Crystal  Symmetry  System  Method  Remark  Result  observed
LiCl  -  (110)-oriented film, about 7 Å thick, with Ag for the outermost Li  DFT (PBEsol)  -  electron affinity 4.10 eV  -
OsSbSe  P21/c, #14  (001) surface plane, 8.8 Å film  PET-OMat-S (machine-learned potential)  -  surface energy 1.09 J/m2  -
MgSn2O4  Imma, #74  neutral point defect Sn(Mg), 28-atom cell, from the pure elements  DFT (LDA)  -  formation energy 3.71 eV  -
Li4SbVO6  C2, #5  neutral point defect Vac(O) (site 2 of 3), 36-atom cell, from the pure elements  DFT (PBE)  doubtful  formation energy 3.65 eV  -
MgGeN2  R-3m  neutral N vacancy, 28-atom cell, from the pure elements  rSCAN  doubtful: it includes the strain energy of another functional's geometry  formation energy 4.04 eV  -
gamma-Si3N4  -  neutral point defect V(Si) (4-fold site), 28-atom cell, Si-rich  DFT (r2SCAN)  doubtful: the cell, or its vacuum, may be too small for this result  formation energy 10.00 eV  -
SnSi3  R3, #146  point defect Al(Sn) (site 3 of 3), 1 in 6  AM05  doubtful: it includes the strain energy of another functional's geometry  substitution energy 0.39 eV  -
W3MoSi8  Pmmm  Ge substituting for Si (next to 5 Si and 5 W), 1 in 16  rev-vdW-DF2  -  density of states within about 0.4 eV of the Fermi level 0.149 states/eV per atom  -
SrPtAs  P63/mmc, #194  (11-20) surface plane, 8.4 Å film  RPBE  -  calculated band gap 0.00 eV  bulk SrPtAs (P63/mmc): band gap = 0 eV (a metal, no gap)
Al8Te4SeS3  -  sheet  optB86b-vdW  doubtful: it includes the strain energy of another functional's geometry  energy of mixing from Al2TeSe and Al2TeS as such sheets -0.616 meV/atom  -
L12 PtAu3  Pm-3m  neutral Au vacancy, 32-atom cell, Pt-rich  DFT (PBE)  doubtful: it includes the strain energy of another functional's geometry  formation energy 1.26 eV  -
TaAs2  C2/m, #12  point defect Nb(Ta), 25% Nb  DFT (PBEsol)  -  lattice constant a 9.340 Å; lattice constant b 3.373 Å; lattice constant c 7.756 Å; mean distance from the doped site to its 11 nearest neighbours 2.839 Å; change in volume per atom 0.023 %  -
B1 NbC  -  -  SevenNet-0 (machine-learned potential)  -  formation energy -0.52 eV/atom  formation enthalpy = -139.8 kJ/mol (NaCl type)
Ag3Cu3Sn2  Pm, #6  neutral point defect V(Ag) (site 2 of 3), 32-atom cell  DFT (r2SCAN)  -  density of states within about 0.4 eV of the Fermi level 0.271 states/eV per atom  -
ScInO3  R3c, #161  (11-20) surface plane, 5.4 Å film  vdW-DF-cx  -  electron affinity 3.65 eV  -
InGaTe2  P63mc, #186  2D sheet, 1 layer  r2SCAN+D3(BJ)  doubtful  ionization energy 5.53 eV  -
HfTi4N5  I4/m, #87  (001) surface plane, 8.7 Å film  DFT (PBE)  -  surface energy 1.32 J/m2  -
4H-BaRuO3  -  neutral point defect V(Ru), 40-atom cell  DFT (PBEsol)  doubtful  density of states within about 0.4 eV of the Fermi level 0.609 states/eV per atom  -
RuNiAl2  P4/mmm  Pd substituting for Ru, 12.5% Pd  optB88-vdW  -  density of states within about 0.4 eV of the Fermi level 0.312 states/eV per atom  -
perovskite-type ScRh3B  -  neutral point defect Rh(Sc), 40-atom cell, from the pure elements  DFT (PBE)  -  formation energy 5.25 eV  -
ZrTaWMoAl12  Pmm2, #25  -  DFT (PBEsol)  -  density 5.832 g/cm³; mean distance to the nearest neighbour 2.698 Å; lattice constant a 3.825 Å; lattice constant b 8.477 Å; lattice constant c 7.689 Å; mean distance from Ta to its 12 nearest neighbours 2.811 Å  -
In2CO  P3m1, #156  -  SevenNet-l3i5 (machine-learned potential)  -  lowest optical phonon at the zone centre (negative if imaginary) 83.76 cm⁻¹  -
AgGaSeTe  P3m1  (11-20) surface, 3.8 Å film  DFT (LDA)  doubtful: the cells may differ in a second way, such as a distortion that only some of them made, so their differences needn't come from the stated change  calculated smallest direct gap 1.678 eV  -
Se  Cmmm, #65  -  PET-OMat-S (machine-learned potential)  -  volume 22.8 Å³/atom  Se (P21/c): volume = 30.13 Å³/atom (diffraction)
PbS  -  (110)-oriented film, about 8 Å thick, with Ge for the outermost Pb  hybrid DFT (HSE06)  -  ionization energy 5.81 eV  -
CrSi  P213  -  DFT (PBEsol)  -  formation energy -0.37 eV/atom  formation enthalpy = -60.41 kJ/mol (298.15 K)
zinc-blende HgTe  -  (110) surface plane, 11.8 Å film  DFT (PBE)  -  calculated band gap 0.35 eV  bulk HgTe (zincblende, F-43m): band gap = 0.0 eV (298 K, zero-gap, direct)
SrI2  Pnma, #62  (100) surface plane, 18.9 Å film  PBE+D4  -  surface energy 0.17 J/m2  -
CoAg  P4/mmm  -  EAM (force field)  -  volume 14.3 Å³/atom  -
Ti2TaNbV2N6  C2, #5  -  PET-OMAD-S (machine-learned potential)  -  formation energy -1.44 eV/atom  -
In3Ga5N8  P3m1, #156  point defect Zn(In) (site 2 of 3), 16.7% Zn  DFT (PBE)  -  lattice constant a 3.328 Å; lattice constant c 21.86 Å; mean distance from the doped site to its 4 nearest neighbours 2.039 Å; change in volume per atom -1.855 %  -
LaI2  I4/mmm, #139  2D sheet, 1 layer  PBE+D3(BJ)  -  cleavage energy 0.34 J/m2  -